First-principles data

Crystal; Space group; Case; Functional; Mean atomic volume [A^3/atom]; experiment
Hf3Al; Pm-3n, cubic; -; r²SCAN+D3(BJ)-ATM; 20; -
Pb2CdNSb; P4/mmm, tetragonal; -; OFR2; 24; -
PTlF6; R-3, rhombohedral; -; r2SCAN meta-GGA; 21; PTlF6 (Pa-3): volume = 15.64 Å³/atom (diffraction)
Ge2Bi2S5; P3m1, trigonal; P3m1 order with 21% unlike pairs; r²SCAN+rVV10; 23; -
HgCu5; P4/mmm; -; DFT (PBEsol); 13; -
LiNaBi2Te4; Imma, orthorhombic; Imma order with 46% unlike pairs; DFT (PBEsol); 30; -
LiPt2; Fd-3m, cubic; -; DFT-LDA; 16; volume = 18.29 Å³/atom (diffraction)
MnAu4Mg3; I4/mmm; -; MACE-MPA-0 (machine-learned potential); 18; -
Zr2V2S7Se; Cm, monoclinic; -; DFT (PBEsol); 20; -
In8AlGaP6Sb4; C2, monoclinic; -; PET-OMAD-S (machine-learned potential); 28; -
TiSi4C5; R3m, rhombohedral; -1% uniaxial strain along [1-100]; DFT (PBEsol); 11; -
BaCa3O4; Cmmm, orthorhombic; at 1.5 GPa; HSE06 hybrid DFT; 15; -
ZnCd5Se3Te3; Pm, monoclinic; -; HSE06 hybrid DFT; 31; -
NaBeAs; P63/mmc; +1% biaxial strain in the (10-10) plane; DFT-LDA; 18; unstrained NaBeAs (P63/mmc): volume = 18.85 Å³/atom (diffraction)
PtAg; R-3m, rhombohedral; at 2.5 GPa; PET-MAD-S 1.6 (machine-learned potential); 16; -
Ta3NbW2Ag2; Pmm2; -; DFT (PBEsol); 17; -
La4Co2ZnCd2; Pm, monoclinic; -; r2SCAN meta-GGA; 25; -
Pt2Si3; P63/mmc; +2% biaxial strain in the (10-10) plane; DFT (PBEsol); 16; -
Sc6Zn6SnPb2; C2/m, monoclinic; at 3 GPa; r2SCAN meta-GGA; 19; -
La2SnBr2; R-3m, rhombohedral; -2% biaxial strain in the (0001) plane; r²SCAN+D3(BJ); 35; -
GeRhF6; R-3, rhombohedral; -; DFT (PBEsol); 13; -
CF5NS2; P-1, triclinic; at 3 GPa; PET-OMAD-S+D3(BJ) (machine-learned potential); 12; CF5NS2 (P-1) at ambient pressure: volume = 15.72 Å³/atom (diffraction)
BaCu2O2; I4_1/amd, tetragonal; +1% uniaxial strain along [001]; optB88-vdW; 17; unstrained BaCu2O2 (I41/amd): volume = 16.48 Å³/atom (diffraction)
CdHgZn2S4; I-42m, tetragonal; -; r2SCAN meta-GGA; 22; -